Relaxed structures from a DFT study of Si on O's site in Ga2O3 (C2/m)

They can include metastable forms and reference structures, such as a clean host or a free molecule. Learned potentials proposed many of the starting structures, and made any amorphous part.

A periodic cell (Ga32O47Si, charge +6), relaxed in r2SCAN with forces of up to 0.18 eV/Å left:
80
Lattice="7.5168 1.5199 -5.6385 -6.1282 7.5993 -0.0024 4.7396 7.5993 5.6432" pbc="T T T"
O 3.523 6.085 -5.249
Ga 5.283 3.128 -4.629
Ga 5.38 6.064 -4.549
O 7.347 2.803 -4.287
O 1.25 7.895 -4.252
Ga 8.312 4.444 -3.888
Ga 2.233 6.255 -3.92
O 5.094 1.509 -3.448
O 5.002 4.512 -3.387
O 4.889 7.573 -3.445
Ga 0.799 9.178 -2.859
O 2.654 3.011 -2.151
O 2.5 6.183 -2.104
O 8.808 7.773 -2.133
O 2.639 12.149 -2.118
Ga -1.531 8.486 -1.778
Ga 5.351 7.485 -1.679
Ga 5.362 10.747 -1.651
Ga 5.552 4.449 -1.63
Ga -0.529 5.957 -1.626
O 0.304 7.738 -1.543
O 6.216 9.113 -1.462
O 0.542 10.494 -1.539
O 6.492 6.055 -1.354
O 6.508 12.169 -1.372
O 0.395 4.442 -1.316
Ga 2.305 4.542 -1
Ga 8.397 6.096 -1.01
Ga 2.184 1.633 -0.889
Ga 7.891 9.138 -0.84
Ga 2.161 7.448 -0.713
Ga 2.22 10.845 -0.738
O 4.195 4.55 -0.326
O -1.906 6.143 -0.348
O 4.077 7.607 -0.349
O 4.097 10.667 -0.294
O 4.172 13.73 -0.343
O -2.071 9.102 -0.19
O 10.627 9.102 -0.249
Si -5.938 7.575 -0.012
O -4.229 7.603 0.252
O 2.061 9.116 0.298
O 2.085 3.09 0.433
O 8.196 7.665 0.372
O 8.183 10.61 0.367
O 2.05 6.001 0.483
O 2.112 12.27 0.493
Ga 4.059 9.147 1.024
Ga 3.93 15.121 0.973
Ga 4.051 6.042 1.069
Ga -2.153 10.676 1.141
Ga -2.232 7.616 1.177
Ga 4.041 12.182 1.168
O -0.28 7.555 1.379
O 5.948 9.187 1.357
O -0.216 10.653 1.364
O 5.942 12.312 1.42
O -0.262 4.447 1.487
O 5.917 6.13 1.472
Ga 0.674 9.093 1.624
Ga 0.647 6.004 1.721
Ga 6.855 7.651 1.742
Ga 6.85 10.752 1.745
Ga 0.727 12.187 1.75
O 3.699 7.621 2.119
O -2.64 9.152 2.245
O 3.693 4.616 2.297
O 3.686 10.604 2.257
O 3.68 13.739 2.262
O 1.493 15.31 3.444
O 1.294 8.943 3.46
O 1.249 12.167 3.493
Ga 2.704 7.602 3.561
Ga 4.136 10.506 4.035
Ga -1.915 12.267 4.055
O 5.057 8.924 4.476
O -0.991 13.846 4.493
Ga 0.862 10.676 4.641
Ga 0.984 13.673 4.633
O 2.75 10.589 5.298

A periodic cell (Ga32O47Si, charge +5, atomic moments summing to 0.7 μB), relaxed in r2SCAN with forces of up to 0.20 eV/Å left:
80
Lattice="7.5168 1.5199 -5.6385 -6.1282 7.5993 -0.0024 4.7396 7.5993 5.6432" pbc="T T T"
O 3.519 6.067 -5.266
Ga 5.327 3.102 -4.602
Ga 5.378 6.071 -4.566
O 7.365 2.803 -4.336
O 1.25 7.838 -4.335
Ga 8.298 4.439 -3.926
Ga 2.232 6.224 -3.938
O 5.238 1.504 -3.459
O 5.016 4.53 -3.404
O 4.871 7.568 -3.431
Ga 1.127 9.14 -2.864
O 2.699 3.038 -2.152
O 2.527 6.163 -2.127
O 8.784 7.76 -2.141
O 2.508 12.089 -2.124
Ga 5.344 7.513 -1.673
Ga -1.201 8.886 -1.663
Ga 5.508 4.496 -1.631
Ga -0.604 5.996 -1.637
Ga 5.342 10.752 -1.635
O 0.289 7.681 -1.498
O 0.298 10.436 -1.486
O 6.218 9.13 -1.441
O 6.505 12.168 -1.369
O 0.368 4.475 -1.334
O 6.473 6.079 -1.344
Ga 2.238 1.592 -0.955
Ga 2.271 4.565 -0.995
Ga 8.377 6.064 -0.998
Ga 2.164 7.499 -0.787
Ga 7.89 9.123 -0.807
Ga 2.139 10.743 -0.783
O 4.153 13.716 -0.361
O 4.17 4.58 -0.306
O -1.927 6.091 -0.304
O 4.073 7.626 -0.341
O 10.643 9.088 -0.285
O 4.066 10.659 -0.294
Si -5.936 7.566 -0.059
O -2.08 9.12 -0.137
O -4.224 7.592 0.241
O 2.075 3.087 0.406
O 8.209 7.655 0.387
O 2.026 9.12 0.356
O 8.206 10.595 0.388
O 2.038 6.048 0.454
O 2.073 12.211 0.452
Ga 4.059 9.146 1.033
Ga 3.949 15.112 1.013
Ga 4.044 6.059 1.063
Ga 4.02 12.147 1.143
Ga -2.275 7.609 1.185
Ga -2.193 10.687 1.167
O -0.325 7.565 1.415
O 5.958 9.175 1.375
O -0.257 10.656 1.415
O 5.934 12.284 1.402
O -0.258 4.458 1.478
O 5.922 6.143 1.483
Ga 0.642 6.022 1.693
Ga 0.644 9.097 1.663
Ga 6.861 10.745 1.749
Ga 0.721 12.186 1.742
Ga 6.897 7.653 1.801
O 3.694 7.62 2.125
O 3.661 13.684 2.229
O 3.656 4.632 2.307
O -2.681 9.155 2.267
O 3.684 10.589 2.264
Ga 2.672 7.583 3.548
O 1.278 8.935 3.482
O 1.26 12.157 3.483
O 1.58 15.35 3.463
Ga 4.152 10.51 4.04
Ga -1.913 12.273 4.059
O 5.093 8.925 4.444
O -0.964 13.849 4.438
Ga 1.012 13.695 4.598
Ga 0.872 10.671 4.653
O 2.762 10.563 5.298

A periodic cell (Ga32O47Si, charge +6), relaxed in r2SCAN with forces of up to 0.30 eV/Å left:
80
Lattice="7.5168 1.5199 -5.6385 -6.1282 7.5993 -0.0024 4.7396 7.5993 5.6432" pbc="T T T"
O 3.464 6.145 -5.294
Ga 5.526 3.041 -4.815
Ga 5.313 6.106 -4.581
O 7.279 3.006 -4.246
O 1.085 7.586 -4.194
Ga 2.106 6.03 -4.003
Ga 2.133 9.066 -4.043
O 4.709 1.635 -3.663
O 4.711 4.421 -3.57
O 4.931 7.573 -3.36
O 2.562 6.089 -2.224
O 8.747 7.483 -2.202
O 2.712 9.283 -2.241
O 2.7 11.964 -2.189
Ga 4.109 10.604 -2.108
O 2.846 3.037 -1.931
Ga -0.97 9.117 -1.906
Ga 5.251 4.64 -1.758
Ga -0.594 6.133 -1.598
Ga 5.542 7.654 -1.617
O 0.056 10.644 -1.559
O 6.453 6.028 -1.461
O 0.373 4.577 -1.393
O 0.294 7.793 -1.292
O 6.51 9.261 -1.298
O 6.488 11.957 -1.313
Ga 2.314 7.605 -1.092
Ga 8.363 5.993 -1.023
Ga 8.371 8.864 -0.996
Ga 1.767 10.671 -0.987
Ga 2.202 1.527 -0.931
Ga 2.229 4.618 -0.943
O 10.234 9.128 -0.459
O 4.11 4.675 -0.296
O -1.985 6.061 -0.346
O 4.154 7.719 -0.338
O -1.805 9.065 -0.254
O 4.514 10.613 -0.291
O 4.172 13.566 -0.319
Si 6.259 10.609 -0.174
O 8.076 10.643 -0.001
O 2.001 9.183 0.206
O 8.222 7.484 0.346
O -4.037 7.604 0.336
O 2.059 12.095 0.31
O 2.088 3.045 0.413
O 2.065 6.149 0.36
Ga 0.172 8.977 0.654
Ga 3.963 15.135 0.991
Ga 3.985 6.114 1.087
Ga -2.194 7.495 1.079
Ga 3.813 9.122 1.068
Ga -2.154 10.726 1.053
Ga 3.945 12.175 1.116
O 6.171 11.891 1.24
O 6.233 9.441 1.251
O -0.25 10.638 1.308
O -0.312 4.505 1.404
O 5.897 6.176 1.391
Ga 0.719 3.029 1.64
O -0.31 7.513 1.561
Ga 0.685 12.182 1.628
Ga 0.744 6.031 1.662
Ga 6.887 7.707 1.671
Ga 7.665 10.69 1.952
O -2.464 9.117 2.087
O 3.613 7.652 2.205
O 3.611 10.64 2.162
O 3.703 13.68 2.246
O 3.64 4.572 2.262
O 1.21 12.187 3.387
O 1.296 15.308 3.435
Ga 4.143 10.659 3.927
Ga 4.155 7.56 3.95
Ga -1.98 12.062 4.012
O 5.089 9.121 4.256
O -1.029 13.633 4.309
Ga 0.894 13.746 4.526
Ga 0.843 10.864 4.64
O 2.715 10.585 5.175

A periodic cell (Ga32O47Si, charge +5, atomic moments summing to 0.7 μB), relaxed in r2SCAN with forces of up to 0.27 eV/Å left:
80
Lattice="7.5168 1.5199 -5.6385 -6.1282 7.5993 -0.0024 4.7396 7.5993 5.6432" pbc="T T T"
O 3.461 6.131 -5.309
Ga 5.526 3.041 -4.805
Ga 5.308 6.099 -4.586
O 7.283 3.006 -4.239
O 1.086 7.58 -4.192
Ga 8.238 4.553 -3.991
Ga 2.109 6.024 -4.012
Ga 2.132 9.062 -4.039
O 4.71 1.635 -3.655
O 4.716 4.426 -3.564
O 4.927 7.569 -3.362
O 2.564 6.083 -2.228
O 8.764 7.474 -2.215
O 2.713 9.279 -2.239
O 2.705 11.967 -2.185
Ga 4.115 10.602 -2.103
O 2.839 3.035 -1.926
Ga -0.962 9.113 -1.901
Ga 5.257 4.644 -1.756
Ga -0.597 6.135 -1.601
Ga 5.539 7.659 -1.617
O 0.059 10.645 -1.553
O 6.455 6.035 -1.46
O 0.371 4.578 -1.395
O 0.301 7.788 -1.284
O 6.492 9.27 -1.3
O 6.474 11.953 -1.312
Ga 2.317 7.603 -1.095
Ga 8.365 6.005 -1.022
Ga 8.387 8.897 -1.048
Ga 1.773 10.672 -0.983
Ga 2.202 1.523 -0.931
Ga 2.229 4.616 -0.945
O 10.25 9.128 -0.443
O 4.113 4.671 -0.295
O -1.986 6.061 -0.347
O 4.15 7.712 -0.335
O -1.801 9.063 -0.25
O 4.504 10.615 -0.279
O 4.169 13.573 -0.316
Si 6.249 10.609 -0.168
O 8.065 10.644 0.008
O 2.004 9.183 0.212
O 8.218 7.509 0.324
O -4.039 7.601 0.334
O 2.06 12.102 0.31
O 2.088 3.044 0.414
O 2.068 6.146 0.355
Ga 0.18 8.976 0.669
Ga 3.959 15.144 0.984
Ga 3.988 6.114 1.086
Ga -2.195 7.491 1.078
Ga 3.816 9.122 1.076
Ga -2.154 10.724 1.054
Ga 3.947 12.178 1.122
O 6.153 11.892 1.243
O 6.214 9.438 1.255
O -0.25 10.64 1.313
O -0.314 4.505 1.399
O 5.899 6.179 1.388
O -0.312 7.504 1.561
Ga 0.688 12.186 1.626
Ga 0.748 6.025 1.656
Ga 6.893 7.711 1.66
Ga 7.661 10.689 1.956
O -2.465 9.114 2.083
O 3.61 7.647 2.207
O 3.598 10.642 2.171
O 3.691 13.69 2.245
O 3.647 4.572 2.262
O 1.219 12.191 3.381
O 1.292 15.304 3.432
Ga 4.137 10.658 3.933
Ga 4.154 7.563 3.952
Ga -1.983 12.062 4.016
O 5.093 9.123 4.255
O -1.028 13.633 4.304
Ga 0.893 13.738 4.525
Ga 0.852 10.839 4.609
O 2.723 10.587 5.191

A periodic cell (Ga32O47Si, charge +6), relaxed in r2SCAN with forces of up to 0.28 eV/Å left:
80
Lattice="7.5168 1.5199 -5.6385 -6.1282 7.5993 -0.0024 4.7396 7.5993 5.6432" pbc="T T T"
O 3.484 6.098 -5.292
Ga 5.315 3.076 -4.574
Ga 5.327 5.988 -4.55
O 7.209 3 -4.225
O 1.154 7.577 -4.239
Ga 8.268 4.526 -3.968
Ga 2.137 6.039 -4.031
Ga 2.109 9.122 -3.994
O 4.718 1.392 -3.561
O 5.061 7.608 -3.543
O 4.933 4.544 -3.353
O 2.569 3.058 -2.216
O 2.718 6.259 -2.233
O 2.704 8.938 -2.182
O 2.626 12.049 -2.198
Ga 4.114 7.587 -2.101
Ga -0.965 6.085 -1.897
Ga -0.872 9.206 -1.75
Ga 5.542 4.624 -1.613
Ga 5.546 10.555 -1.615
O 0.062 7.612 -1.55
O 0.327 10.599 -1.455
O 0.299 4.761 -1.285
O 6.513 6.227 -1.286
O 6.492 8.925 -1.309
O 6.494 12.126 -1.317
Ga 2.32 4.577 -1.088
Ga 8.376 5.83 -0.99
Ga 1.773 7.642 -0.978
Ga 8.362 9.353 -0.985
Ga 2.239 10.565 -1.019
Ga 2.236 1.59 -0.929
O 10.235 9.075 -0.455
O 4.11 13.695 -0.451
O 4.159 4.69 -0.331
O 4.518 7.576 -0.284
O -2.01 9.245 -0.287
O 4.176 10.533 -0.309
O -1.799 6.033 -0.244
Si 6.262 7.58 -0.166
O 8.08 7.615 0.007
O 2.004 6.152 0.214
O 2.065 9.066 0.317
O 2.073 3.122 0.371
O -4.032 7.616 0.423
O 8.204 10.714 0.359
O 2.102 12.051 0.353
Ga 0.176 5.948 0.662
Ga 4.141 15.208 0.832
Ga 3.971 12.101 1.003
Ga 3.813 6.09 1.075
Ga -2.142 7.697 1.064
Ga 3.95 9.142 1.126
Ga -2.134 10.684 1.096
O 6.17 8.86 1.249
O 6.244 6.412 1.257
O -0.24 7.61 1.32
O -0.224 10.746 1.399
O 5.831 12.155 1.461
O -0.306 4.486 1.569
Ga 0.695 9.154 1.64
Ga 6.848 10.594 1.649
Ga 0.765 12.275 1.676
Ga 7.672 7.666 1.96
O 3.323 13.805 1.987
O 3.618 4.623 2.214
O 3.614 7.607 2.172
O -2.481 9.142 2.27
O 3.708 10.647 2.258
O 1.211 9.157 3.402
O 1.3 12.279 3.445
O 1.46 15.209 3.718
Ga 4.15 7.628 3.937
Ga -1.969 12.129 3.957
Ga 4.15 10.701 4.057
O 5.12 9.146 4.261
O -1.033 13.69 4.263
Ga 0.898 10.722 4.543
Ga 0.82 13.699 4.72
O 2.758 10.631 5.307

A periodic cell (Ga32O47Si, charge +5, atomic moments summing to 0.7 μB), relaxed in r2SCAN with forces of up to 0.17 eV/Å left:
80
Lattice="7.5168 1.5199 -5.6385 -6.1282 7.5993 -0.0024 4.7396 7.5993 5.6432" pbc="T T T"
O 3.443 6.045 -5.339
Ga 5.318 6.094 -4.696
Ga 5.334 3.115 -4.548
O 7.222 3.013 -4.21
O 1.364 7.593 -4.076
Ga 8.191 4.578 -3.978
Ga 2.268 5.985 -3.918
Ga 2.268 9.197 -3.905
O 4.921 7.642 -3.57
O 4.929 1.39 -3.451
O 4.968 4.638 -3.432
Ga 6.246 7.949 -2.388
O 2.541 3.005 -2.288
O 2.696 6.063 -2.155
O 8.289 7.719 -2.179
O 2.526 12.232 -2.188
O 2.672 9.2 -2.128
Ga -0.603 6.153 -1.658
Ga 5.217 10.608 -1.723
Ga 5.321 4.742 -1.646
Ga -0.614 9.219 -1.618
O 0.306 4.605 -1.38
O 0.263 10.805 -1.405
O 6.358 12.039 -1.37
O 0.357 7.678 -1.322
O 6.283 6.402 -1.17
Ga 2.22 4.528 -1.098
Ga 2.314 7.63 -1.104
Ga 2.155 1.575 -1.042
Ga 8.332 6.074 -1.021
Ga 8.554 9.234 -0.991
Ga 2.144 10.694 -1.016
O -2.025 6.105 -0.459
O -2.031 9.145 -0.411
O 4.07 13.775 -0.364
O 4.065 4.577 -0.303
O 10.311 9.074 -0.334
O 4.032 10.69 -0.32
O 4.298 7.612 -0.184
O 2.005 3.067 0.337
O 2.07 6.146 0.288
Si 5.941 7.46 0.314
O -4.116 7.634 0.28
O 7.734 7.663 0.321
O 1.993 9.131 0.365
O 8.172 10.571 0.372
O 2.01 12.271 0.376
Ga -2.254 7.629 0.85
Ga 4.471 15.21 0.858
Ga -2.23 10.653 1.022
Ga 3.918 12.176 1.039
Ga 3.797 6.041 1.145
O 5.791 8.99 1.106
Ga 3.793 9.147 1.117
O 5.764 6.19 1.372
O -0.333 10.67 1.368
O 5.819 12.182 1.397
O -0.311 4.629 1.474
Ga 0.777 6.11 1.514
O -0.387 7.571 1.551
Ga 6.724 10.558 1.602
Ga 0.635 12.212 1.648
Ga 0.648 9.148 1.664
O -2.63 9.09 2.133
Ga 2.155 15.277 2.127
O 3.467 4.542 2.247
O 3.553 10.699 2.215
O 3.522 13.911 2.165
O 3.411 7.589 2.266
O 1.123 9.13 3.445
O 1.096 12.179 3.407
O 1.021 15.212 3.457
Ga 4.168 7.61 3.921
Ga 4.021 10.688 3.99
Ga -2.055 12.09 3.966
O 5.021 9.173 4.229
O -1.146 13.636 4.374
Ga 0.769 10.663 4.571
Ga 0.771 13.659 4.6
O 2.691 10.626 5.293

A periodic cell (Ga64O95Si, charge +6), relaxed in r2SCAN with forces of up to 0.12 eV/Å left:
160
Lattice="0 -12.1589 0 10.8679 0 5.6456 -2.7772 -6.0795 11.2817" pbc="T T T"
O -0.257 -10.644 1.416
O -0.349 -7.651 1.416
O -0.306 -4.569 1.386
Ga 0.712 -12.19 1.619
Ga 0.722 -9.102 1.62
Ga 0.679 -3.039 1.649
Ga 0.68 -6.099 1.653
O 3.562 -10.652 2.096
O 3.535 -7.659 2.241
O 3.553 -4.572 2.209
O 3.531 -1.49 2.247
O 1.165 -6.146 3.431
O 1.163 -2.989 3.427
O 1.208 -11.995 3.466
Ga 2.568 -10.652 3.527
O 1.214 -9.302 3.469
Ga 4.073 -7.694 3.984
Ga 4.067 -4.57 3.96
Ga 4.075 -1.448 3.987
O 5.07 -11.999 4.33
O 5.061 -9.304 4.328
O 5.025 -6.135 4.27
O -1.04 -4.568 4.281
O 5.028 -3.007 4.274
Ga 0.856 -4.564 4.541
Ga 0.78 -13.685 4.614
Ga 0.79 -7.606 4.626
Ga 6.94 -6.036 4.583
Ga 6.943 -3.104 4.583
Ga 6.938 -12.395 4.664
Ga 6.933 -8.902 4.665
Ga 0.242 -10.635 4.831
O 8.79 -12.092 5.194
O 8.793 -9.188 5.207
O 2.707 -4.562 5.247
O 2.72 -13.553 5.296
O 3.069 -10.655 5.322
O 2.722 -7.735 5.299
O 8.827 -6.104 5.296
O 8.828 -3.036 5.301
Si 4.794 -10.653 5.432
O 6.603 -10.639 5.662
O 0.603 -12.111 5.998
O 0.61 -9.169 6.004
O 6.764 -7.553 6.007
O 0.671 -6.145 5.981
O 6.779 -4.569 5.975
O 0.671 -2.981 5.976
O 6.768 -1.578 6.009
Ga 8.854 -10.651 6.532
Ga 2.551 -6.087 6.63
Ga 2.554 -3.02 6.627
Ga 2.473 -12.171 6.744
Ga 8.637 -7.552 6.683
Ga 8.654 -4.569 6.717
Ga 8.634 -1.586 6.695
Ga 2.503 -9.096 6.761
O 4.739 -11.865 6.863
O -1.666 -10.641 6.886
O 4.722 -9.394 6.861
O -1.677 -13.721 6.993
O -1.681 -7.562 7.005
O 4.435 -6.106 7.001
O -1.669 -4.563 7.03
O 4.437 -2.996 7.004
O 10.518 -1.487 7.054
Ga 5.423 -4.551 7.245
Ga -0.653 -15.217 7.312
Ga 5.401 -13.609 7.296
Ga 5.395 -7.651 7.291
Ga -0.654 -6.067 7.315
Ga -0.781 -12.182 7.363
Ga -0.777 -9.101 7.363
Ga 6.212 -10.616 7.591
O 8.036 -12.041 7.715
O 8.014 -9.264 7.716
O 2.128 -4.553 7.732
O 2.216 -10.635 7.813
O 2.28 -13.67 7.856
O 2.293 -7.593 7.865
O 8.308 -6.1 7.875
O 8.301 -3.043 7.876
O 5.943 -4.554 8.987
O -0.155 -15.215 9.086
O 5.885 -13.617 9.054
O -0.188 -12.161 9.079
O -0.188 -9.128 9.082
O 5.876 -7.653 9.052
O -0.155 -6.074 9.089
O 6.013 -10.635 9.325
Ga 8.542 -12.216 9.537
Ga 8.538 -9.077 9.532
Ga 2.568 -4.541 9.457
Ga 2.627 -10.632 9.635
Ga 8.845 -6.097 9.639
Ga 8.837 -3.045 9.64
Ga 2.673 -13.691 9.663
O 9.497 -10.644 9.699
Ga 2.675 -7.562 9.676
O 9.758 -13.589 9.806
O 9.763 -7.711 9.812
O 3.643 -12.147 9.864
O 3.639 -9.114 9.869
O 3.636 -15.259 9.985
O 3.634 -5.987 10.012
Ga 5.631 -15.197 10.141
Ga 5.64 -6.071 10.135
Ga -0.571 -16.725 10.233
Ga -0.557 -13.681 10.228
Ga -0.56 -7.611 10.228
Ga -0.569 -10.646 10.262
Ga 5.49 -12.181 10.365
Ga 5.488 -9.095 10.366
O 7.471 -15.198 10.906
O 1.322 -13.687 10.944
O 1.302 -10.644 10.939
O 1.319 -7.599 10.948
O 7.473 -6.087 10.903
O 1.434 -16.721 10.95
O 7.399 -12.211 10.974
O 7.399 -9.069 10.973
O 5.436 -4.56 11.498
O -0.731 -15.217 11.62
O 5.369 -13.722 11.622
O -0.749 -12.194 11.648
O -0.75 -9.103 11.647
O 5.366 -7.561 11.624
O -0.734 -6.077 11.624
O 5.351 -10.641 11.712
Ga 3.701 -16.749 11.995
Ga 1.156 -15.168 12.294
Ga 7.27 -13.703 12.335
Ga 7.269 -7.581 12.331
Ga 1.146 -6.137 12.306
Ga 7.286 -4.561 12.299
Ga 1.127 -12.174 12.354
Ga 7.239 -10.641 12.371
Ga 1.126 -9.127 12.353
O 3.033 -12.207 12.657
O 3.031 -9.102 12.663
O 3.038 -15.247 12.756
O 3.03 -6.075 12.771
Ga 4.053 -13.722 12.924
Ga 4.057 -7.593 12.93
Ga 3.975 -10.654 12.956
O 6.873 -15.229 13.471
O 6.95 -12.18 13.502
O 6.946 -9.105 13.504
O 6.867 -6.055 13.468
O 4.522 -13.669 14.702
O 4.517 -10.65 14.704
O 4.529 -7.634 14.706
Ga 7.435 -15.199 15.202
Ga 7.436 -6.092 15.197
Ga 7.4 -12.168 15.279
Ga 7.399 -9.128 15.279
O 8.404 -10.647 15.54
O 8.383 -16.725 15.591
O 8.397 -13.693 15.575
O 8.393 -7.6 15.576

A periodic cell (Ga64O95Si, charge +5, atomic moments summing to 0.7 μB), relaxed in r2SCAN:
160
Lattice="0 -12.1589 0 10.8679 0 5.6456 -2.7772 -6.0795 11.2817" pbc="T T T"
O -0.29 -10.689 1.417
O -0.329 -7.597 1.366
O -0.303 -4.492 1.404
O -0.003 -1.525 1.516
Ga 0.897 -12.088 1.733
Ga 0.685 -9.11 1.654
Ga 0.671 -6.072 1.653
Ga 0.911 -3.115 1.731
O 3.58 -1.48 2.091
O 3.567 -10.679 2.154
O 3.583 -7.578 2.219
O 3.599 -4.472 2.209
Ga 4.889 -1.174 3.276
O 1.217 -9.145 3.419
O 1.196 -6.073 3.416
O 1.295 -12.154 3.509
O 1.302 -3.065 3.511
Ga 3.868 -10.537 3.919
Ga 4.064 -7.518 3.982
Ga 3.941 -4.419 3.992
O -1.031 -13.688 4.226
O 5.004 -9.125 4.258
O 5.005 -5.942 4.284
O 4.931 -2.75 4.463
Ga 0.882 -13.693 4.593
Ga 7.169 -12.068 4.63
Ga 0.819 -10.638 4.618
Ga 6.91 -9.077 4.579
Ga 0.849 -7.609 4.563
Ga 6.911 -6.068 4.575
Ga 0.827 -4.589 4.615
Ga 6.967 -3.08 4.622
O 8.839 -2.952 5.248
O 8.937 -12.241 5.272
O 2.717 -10.665 5.318
O 8.794 -9.16 5.279
O 2.728 -7.605 5.282
O 8.799 -6.045 5.274
O 2.702 -4.547 5.352
O 2.944 -13.721 5.47
O 0.654 -12.21 5.995
O 6.791 -10.764 6.001
O 0.671 -9.146 5.977
O 6.762 -7.599 5.97
O 0.661 -6.091 5.974
O 6.781 -4.464 6.023
O 0.623 -3.023 6.001
Si 4.578 -1.723 5.961
O 6.377 -1.523 5.968
Ga 9.219 -1.546 6.496
Ga 8.701 -10.593 6.7
Ga 2.561 -9.133 6.677
Ga 8.64 -7.593 6.685
Ga 2.556 -6.112 6.669
Ga 8.681 -4.599 6.665
O 4.46 -12.356 6.754
Ga 2.451 -12.192 6.771
Ga 2.376 -3.105 6.826
O -1.719 -13.682 6.988
O -1.685 -10.65 6.985
O 4.473 -9.199 6.997
O -1.674 -7.617 7.021
O 4.46 -6.089 7.038
O -1.694 -4.577 6.995
O 4.414 -2.983 7.012
Ga -0.737 -15.196 7.311
Ga -0.709 -12.182 7.31
Ga 5.377 -10.779 7.261
Ga -0.664 -9.141 7.278
Ga 5.431 -7.645 7.284
Ga -0.668 -6.087 7.271
Ga 5.413 -4.547 7.313
Ga 6.907 -13.667 7.776
O 8.285 -12.335 7.817
O 8.284 -9.136 7.841
O 2.208 -7.626 7.823
O 8.289 -6.057 7.837
O 8.276 -2.855 7.817
O 2.1 -13.706 7.914
O 2.232 -10.655 7.854
O 2.163 -4.639 7.89
O 5.902 -10.74 9.014
O 5.945 -7.625 9.037
O -0.217 -15.189 9.068
O -0.216 -12.166 9.075
O -0.217 -9.143 9.055
O -0.259 -6.082 9.057
O 5.923 -4.528 9.063
O 5.832 -13.695 9.153
Ga 2.671 -10.651 9.635
Ga 8.804 -9.12 9.609
Ga 2.707 -7.62 9.572
Ga 8.804 -6.092 9.605
Ga 2.683 -4.591 9.641
Ga 2.648 -13.698 9.661
Ga 8.834 -12.172 9.694
Ga 8.83 -3.042 9.691
O 9.801 -10.652 9.846
O 9.8 -4.561 9.85
O 3.645 -15.222 9.918
O 3.649 -12.179 9.886
O 3.68 -9.137 9.944
O 9.8 -7.608 9.893
O 3.675 -6.105 9.994
Ga 5.603 -9.17 10.144
Ga -0.569 -16.698 10.2
Ga -0.581 -13.675 10.237
Ga -0.563 -10.656 10.221
Ga -0.551 -7.618 10.184
Ga 5.605 -6.09 10.17
Ga 5.521 -15.229 10.296
Ga 5.518 -12.164 10.297
O 1.331 -16.712 10.914
O 7.439 -15.205 10.917
O 7.441 -12.177 10.912
O 1.341 -10.639 10.933
O 7.457 -9.158 10.893
O 1.351 -7.598 10.854
O 7.466 -6.074 10.905
O 1.303 -13.672 10.952
O -0.747 -15.203 11.64
O -0.748 -12.134 11.648
O 5.385 -10.635 11.615
O -0.69 -9.13 11.597
O 5.473 -7.604 11.554
O -0.728 -6.059 11.574
O 5.377 -4.595 11.639
O 5.369 -13.691 11.653
Ga 1.135 -6.063 12.147
Ga 1.185 -9.12 12.225
Ga 1.137 -15.16 12.314
Ga 7.244 -13.689 12.346
Ga 1.133 -12.139 12.348
Ga 7.276 -10.649 12.31
Ga 7.332 -7.613 12.262
Ga 7.272 -4.578 12.317
O 3.04 -15.205 12.668
O 3.05 -12.134 12.657
O 3.076 -9.056 12.77
Ga 4.195 -7.599 12.791
O 3.025 -6.135 12.834
Ga 4.043 -16.706 12.926
Ga 4.021 -13.667 12.938
Ga 4.056 -10.631 12.928
O 6.879 -15.226 13.481
O 6.876 -12.149 13.478
O 6.854 -9.1 13.455
O 6.87 -6.122 13.471
O 4.466 -16.718 14.725
O 4.489 -13.655 14.714
O 4.484 -10.586 14.726
O 4.179 -7.514 14.743
Ga 7.368 -15.191 15.248
Ga 7.375 -12.171 15.243
Ga 7.446 -9.149 15.176
Ga 7.532 -6.078 15.167
O 8.383 -16.693 15.564
O 8.367 -13.682 15.553
O 8.377 -10.659 15.561
O 8.377 -7.631 15.624

A periodic cell (Ga32O47Si, charge +6), relaxed in r2SCAN with forces of up to 0.14 eV/Å left:
80
Lattice="7.5168 1.5199 -5.6385 -6.1282 7.5993 -0.0024 4.7396 7.5993 5.6432" pbc="T T T"
O 3.477 6.223 -5.216
Ga 5.408 3.124 -4.684
Ga 5.433 6.068 -4.743
O 7.291 3.207 -4.273
O 1.104 7.717 -4.24
Ga 2.069 6.175 -4.004
Ga 2.088 9.255 -4.033
O 4.906 1.603 -3.605
O 5.015 4.637 -3.506
O 5.295 7.706 -3.408
Si 6.92 7.552 -2.752
O 2.77 6.301 -2.253
O 2.758 8.995 -2.272
O 2.693 3.058 -2.167
O 8.583 7.593 -2.2
O 2.637 12.183 -2.202
Ga 4.148 7.655 -2.02
Ga -0.814 9.252 -1.87
Ga 5.591 4.658 -1.754
Ga -0.718 6.072 -1.666
Ga 5.571 10.55 -1.688
O 6.528 6.308 -1.576
O 6.617 8.963 -1.619
O 0.373 4.6 -1.356
O 0.137 7.698 -1.393
O 0.364 10.643 -1.407
O 6.48 12.142 -1.414
Ga 2.1 1.593 -1.052
Ga 2.316 10.649 -1.09
Ga 2.301 4.558 -1.016
Ga 1.907 7.595 -0.97
Ga 8.405 5.977 -0.913
Ga 8.261 9.035 -0.691
O 10.167 9.208 -0.454
O 4.235 4.614 -0.44
O 4.19 10.583 -0.404
O 4.168 13.7 -0.357
O -2.001 6.136 -0.312
O 4.208 7.663 -0.222
O -1.647 9.175 -0.177
O 2.144 6.101 0.22
O 1.954 9.099 0.239
O 8.148 10.727 0.236
O -4.065 7.697 0.324
O 2.103 12.103 0.347
O 2.107 3.079 0.357
O 8.223 7.517 0.417
Ga 0.179 9.161 0.78
Ga 4.227 6.04 0.863
Ga -2.242 7.676 0.925
Ga 4.036 9.167 1.002
Ga 4.016 12.156 1.04
Ga 3.982 15.17 1.062
Ga -2.208 10.723 1.152
O 5.997 6.067 1.427
O 5.943 9.151 1.368
O 5.913 12.205 1.422
O -0.306 10.712 1.544
O -0.275 4.844 1.594
O -0.009 7.474 1.615
Ga 0.755 3.26 1.681
Ga 6.903 7.621 1.74
Ga 6.908 10.687 1.708
Ga 0.853 12.121 1.736
Ga 1.753 6.771 1.866
O 3.584 10.626 2.146
O 3.546 4.712 2.167
O 3.403 7.599 2.221
O -2.496 9.089 2.2
O 3.61 13.662 2.199
O 1.267 12.197 3.511
O 1.315 15.313 3.496
Ga 4.089 10.7 3.902
Ga -2.04 12.167 3.935
Ga 4.059 7.601 3.988
O 5.014 9.141 4.2
O -1.051 13.706 4.244
Ga 0.846 13.773 4.563
Ga 0.748 10.867 4.774
O 2.72 10.67 5.202
